DFT results

| crystal | space group | case | functional | remark | result | experimental value |
|---|---|---|---|---|---|---|
| Mg3NiO4 | Pm-3m | - | r2SCAN+U | - | mean atomic volume 9.3 Å^3/atom | - |
| In₃Te₄ | R-3m, No. 166 | - | optB86b-vdW | - | enthalpy of formation -0.28 eV per atom | - |
| Na2NbF7 | P-1 | no spin | DFT-r2SCAN | - | enthalpy of formation -3.30 eV per atom | - |
| Na₂Pt₃Al₉ | Cmcm, No. 63 | - | DFT-r2SCAN | - | net spin moment 0.00 μ_B/atom | - |
| Sr3Bi2O | Pbam | - | DFT-r2SCAN | - | net spin moment 0.00 μ_B/atom | - |
| (11-23) Ti₃VS₆ surface | R-3, No. 148 | - | DFT-r2SCAN | - | γ_surf 0.61 J m⁻² | - |
| Sc₂SbO | Pmmn, No. 59 | - | DFT-r2SCAN | - | mean atomic volume 18.0 Å^3/atom | - |
| ScIn2 | Cmmm | - | DFT-r2SCAN | - | electrical resistivity due to phonon scattering at 300 K in the direction of highest conductivity (r²SCAN plus any spin-orbit coupling correction) 13.80 μΩ cm | - |
| orthorhombic Ru₂Sn₃ | - | - | Boltzmann equation in r2SCAN | without scattering by electrons | max/min LTC anisotropy at 300 K (DFT-r2SCAN + BTE) 1.56; minimum over directions of the lattice thermal conductivity κ_l at 300 K from r2SCAN Boltzmann transport 1.37 W/mK; Tr(κ_L)/3 (r2SCAN, T = 300 K) 1.73 W/mK | - |
| ZnAl₂GeN₄ | I-42m, No. 121 | - | Boltzmann equation in r2SCAN | - | wave-like tunneling fraction of the lattice thermal conductivity at 300 K from the Boltzmann transport equation with r2SCAN 0.00 %; max/min LTC anisotropy at 300 K (DFT-r2SCAN + BTE) 1.11; minimum over directions of the lattice thermal conductivity κ_l at 300 K from r2SCAN Boltzmann transport 73.56 W/mK; r2SCAN average phonon linewidth-to-frequency ratio at 300 K 0.4 %; κ_l,avg (300 K, phonon BTE, r2SCAN) 79.04 W/mK | - |
| epsilon-TiO | - | - | DFT-r2SCAN | - | line resistivity at 8 nm linewidth and 300 K (square cross-section, r2SCAN with any spin-orbit coupling correction) 68.5 μΩ cm; τ_Drude (300 K, r2SCAN, SOC-corrected where applicable) 53.1 fs; Ziman resistivity ρ_e-ph at T = 77 K (r²SCAN plus SOC correction, if any) 1.67 μΩ cm; r2SCAN plasma energy including any spin-orbit correction 1.92 eV; r2SCAN phonon-limited temperature coefficient of resistivity α at 300 K with any correction for spin-orbit coupling 0.454 % per K; maximum-to-minimum directional resistivity ratio 1.14 | - |
| NiIr₃ | I4/mmm, No. 139 | - | r2SCAN+rVV10 | - | density 19.83 g cm⁻³; energy above the lowest-energy combination of other phases 22 meV per atom; cohesion energy 6.91 eV per atom; DOS(E_F) 0.99 per eV per atom | - |
| FeTe₆O₁₃ | R-3, No. 148 | - | r2SCAN+U | without LO-TO splitting | highest Γ-point phonon frequency 780 cm⁻¹ | - |
| sillimanite (Al₂SiO₅) | - | - | DFT-r2SCAN | - | calculated E_g 5.96 eV | band gap 9.1 eV (single crystal, XPS valence edge plus core-level electron energy loss onset) |
| Ga4SnO8 | C2/m | - | TASK | - | calculated E_g^dir − E_g (TASK) 0.02 eV | - |
| NaPH₂ | C2/c, No. 15 | - | r2SCAN+rVV10 | - | enthalpy of formation -0.27 eV per atom | - |
| Sn₃Te₄ | R-3m, No. 166 | - | Boltzmann equation in the hybrid HSE06+D3 | without scattering by electrons; metallic, and in good metals electrons carry most of the heat; the lattice part leaves out scattering by electrons, so may be too high | lattice thermal conductivity anisotropy ratio κ_max/κ_min at 300 K (BTE, HSE06) 2.11; lattice contribution to the thermal conductivity at 300 K, minimized over direction (Boltzmann equation, HSE06 hybrid functional) 1.20 W/mK; orientation-averaged phonon thermal conductivity at 300 K calculated with the HSE06 hybrid functional 2.1 W/mK | - |
| Pd₄Sn | I4/m, No. 87 | - | phonons alone in r2SCAN, at 300 K | - | electron λ_mfp (300 K, r2SCAN) 18.4 nm | - |
| CsEr2Cu3Se5 | Cmcm | - | HSEsol | - | density 7.00 g cm⁻³; energy above the lowest-energy combination of other phases -23 meV per atom | - |
| ZrPd₂P₂ | P-3m1, No. 164 | - | DFT-r2SCAN | - | bulk modulus 155 GPa | - |
| Cd4TeS3 | Pmn21 | - | r2SCAN+rVV10 | - | net spin moment 0.00 μ_B/atom | - |
| Nd2(CN2)3 | C2/m | - | r2SCAN+rVV10 | - | highest AO figure of merit for longitudinal acoustic waves 7.36 10⁻¹⁵ s³/kg; largest Brillouin scattering figure of merit n⁷p²/ρv 518.6 10⁻⁹ m² s/kg; pressure coefficient of the mean refractive index 5.97 10⁻³ per GPa; highest photoelastic stress coefficient 16.7 per TPa | - |
| La2Fe2Si2N | C2/m | - | DFT-r2SCAN | - | maximum on-site magnetic moment 2.03 Bohr magnetons; saturation magnetization 0.00 T; modulus of the electron spin polarization P(E_F) 0.00 %; magnetic energy difference ΔE = E_other − E_FM (lowest-energy other order) -199 meV per magnetic atom | - |
| Sr₄Zr₃O₁₀ | Fmm2, No. 42 | - | DFT-r2SCAN | - | density 5.18 g cm⁻³; energy above the lowest-energy combination of other phases 40 meV per atom; cohesion energy 6.56 eV per atom | - |
| Ca₄Ag₂O₇ | P2₁/c, No. 14 | - | Boltzmann equation in r2SCAN+U | - | average frequency-normalised phonon broadening at 300 K at the r2SCAN+U level 21.6 % | - |
| Ca₂La₂MgTi₃O₁₂ | P1, No. 1 | - | r2SCAN+rVV10 | - | highest AO figure of merit for longitudinal acoustic waves 5.91 10⁻¹⁵ s³/kg; largest Brillouin scattering figure of merit n⁷p²/ρv 416.7 10⁻⁹ m² s/kg; pressure coefficient of the mean refractive index 2.43 10⁻³ per GPa; highest photoelastic stress coefficient 7.20 per TPa | - |
| Ag2CdSiSe4 | I-4 | - | G₀W₀@r2SCAN (with r2SCAN's spin-orbit coupling added) | - | smallest direct bandgap in single-shot GW (G₀W₀) with spin–orbit effects 1.86 eV; calculated difference between the direct and fundamental band gaps (G0W0+SOC) 0.03 eV | - |
| BaGeTeO₆ | P312, No. 149 | gap: G0W0 | G₀W₀@r2SCAN | - | calculated minimum direct G0W0 band gap without excitonic effects 6.23 eV | - |
| orthorhombic Ta₃N₅ | - | - | DD-RSH-CAM with spin-orbit coupling | - | calculated DD-RSH-CAM direct–fundamental gap difference E_g,dir − E_g 0.22 eV | - |
| Ag₂ZnSnTe₃Se | Cm, No. 8 | - | DFT-PBEsol | - | enthalpy of formation -0.18 eV per atom | - |
| (101) Ga₅P₃Te₃ surface | Cm, No. 8 | - | DFT-r2SCAN | - | γ_surf 0.53 J m⁻² | - |
| Hf₂PtCu | P2₁/m, No. 11 | - | Meep, on r2SCAN | - | extinction ratio of the wire grid at 248 nm 35.0 dB; WGP transmission T (λ = 248 nm) 44 % | - |